Calculated properties

hcp nickel / DFT-LDA / cell volume per atom 10.1 A^3/atom; vs measured: Ni (Fm-3m): volume 10.94 Å³/atom (diffraction)
hexagonal Au2BC2Ga (P-6m2) / SevenNet-0 (machine-learned potential) / softest optical mode frequency at q = 0 (negative if unstable) -388.0 cm-1
tetragonal H2KLiS2 (P-4m2), at p = 16 GPa / GGA-PBEsol / density 2.457 g/cm3 / average nearest-neighbor distance 1.734 Å / minimum first-shell distance around K 2.492 Å / distance from potassium to the furthest atom in its first coordination sphere 2.731 Å / change in cell volume -34.84 %
monoclinic Al2AsGa2P3 (Pm), uniaxial [100] strain of +0.8% / GGA-PBEsol / effective mass of electrons 0.25 m_0
orthorhombic BiO6Sn2Ta (Amm2) / GGA-PBEsol (remark: doubtful) / harmonic average of the effective mass of holes over crystal directions 0.650 m_0
YTaO4 (P-4m2), at 3 GPa / AM05 / cell volume per atom 11.1 A^3/atom; vs measured: YTaO4 (P2/c) at ambient pressure: volume 12.21 Å³/atom (diffraction)
hexagonal lithium hydride (P6_3/mmc) / GGA-PBEsol / density 0.724 g/cm3; vs measured: LiH (rock-salt, Fm-3m): density 0.77 g/cm³
Sn3SiS2Se6 (P-3m1), on the lattice of Sn3GeS2Se6 / PBE+D3(BJ) (remark: doubtful: the gap is so narrow that the bands may be inverted) / harmonic average of the effective mass of holes over crystal directions 0.742 m_0
tetragonal tungsten monoboride, (001) in-plane biaxial strain of +0.8% / r2SCAN meta-GGA / out-of-plane strain normal to (001) -0.612 %
monoclinic ordered Hf0.5Ti0.5S2 (P2/m), under +0.75% shear between [010] and [001] / rev-vdW-DF2 (remark: without LO-TO splitting) / highest optical phonon frequency at Γ 346 cm-1
Ge3Si (Cm) / GGA-PBEsol / E_form 0.01 eV per atom
orthorhombic AsB3InN3 (Pmm2) / PBE+D3 / calculated band-gap energy 0.00 eV